| Formula | Symmetry | Functional | Result | measured |
|---|---|---|---|---|
| tetragonal yttrium niobate | No. 88 | HSE06 | calculated band gap 5.5 eV | YNbO4 (monoclinic fergusonite, C2/c): band gap = 4.55 eV (powder, UV-vis diffuse reflectance) |
| cubic Zn2Cu6N | No. 225 | PBEsol | D(E) averaged from about 0.2 eV below to about 0.2 eV above EF 0.375 states/eV per atom; isotropic shear modulus μ (Hill approximation) 40.96 GPa; polycrystalline Young's modulus (Hill) 112.9 GPa; C11 198.8 GPa; C12 131.0 GPa; C44 46.45 GPa | - |
| rhombohedral Ti2Mg3 | No. 166 | r2SCAN+SOC | D(E) averaged from about 0.2 eV below to about 0.2 eV above EF 0.653 states/eV per atom | - |
| AlNb2C2 | Immm | HSE06 | D(E) averaged from about 0.2 eV below to about 0.2 eV above EF 0.348 states/eV per atom | - |